Computed values

CoAu8 (I4/mmm) by PET-OMat-S (machine-learned potential) (remark: not the ground state) → average volume per atom 17 Å³ per atom
hafnium titanium tin sulfide Hf2TiSnS8 (#12) by rVV10 → average volume per atom 22 Å³ per atom
Ga2MnTiY2B (#8) by r2SCAN meta-GGA → average volume per atom 19 Å³ per atom
Sn2AgCu3S4Se2 (#1) by DFT (PBEsol) → average volume per atom 22 Å³ per atom
zirconium tin sulfide ZrSnS4 (#4) by DFT (PBEsol) → average volume per atom 21 Å³ per atom
Ba-Ir compound BaIr (#194) by r2SCAN meta-GGA → average volume per atom 38 Å³ per atom
SnPo (#216) by PET-MAD-S 1.6 (machine-learned potential) → average volume per atom 48 Å³ per atom
tin oxide SnO2 (#141) by DFT (PBEsol) → average volume per atom 29 Å³ per atom; vs experimental value: SnO2 (P42/mnm): volume = 11.91 Å³/atom (diffraction)
In3CuAu2Y2Ca (#38) by r2SCAN meta-GGA → average volume per atom 22 Å³ per atom
magnesium platinum silicide Mg4PtSi2 (#166) by DFT (PBEsol) → average volume per atom 20 Å³ per atom
rubidium calcium bromide Rb2CaBr4 (#12) by PET-MAD-S 1.6 (machine-learned potential) → average volume per atom 36 Å³ per atom
NiAs-type MgSe (P63/mmc) by DFT (PBEsol) → average volume per atom 20 Å³ per atom
titanium iridium germanide TiIrGe (#62) by SevenNet-l3i5 (machine-learned potential) → average volume per atom 16 Å³ per atom
Zr-Ru-Ni compound Zr5Ru4Ni (#123) by PET-OMat-S (machine-learned potential) → average volume per atom 17 Å³ per atom
Pt-Cu compound Pt2Cu (#62) by DFT (PBEsol) → average volume per atom 14 Å³ per atom
Ti-Cu-Ag-Al compound Ti3Cu2AgAl9 (#146) by DFT (PBEsol) → average volume per atom 17 Å³ per atom